Calculated properties

| formula | space group | case | lab value | method | calculated band gap [eV] |
|---|---|---|---|---|---|
| antifluorite dimagnesium silicide | - | 3 GPa | Mg2Si (Fm-3m) at ambient pressure: band gap = 0.77 eV (extrapolated to 0 K) | HSE12s | 0.43 |
| RbClF2 | R-3m | - | - | DFT-HSE06 | 5.32 |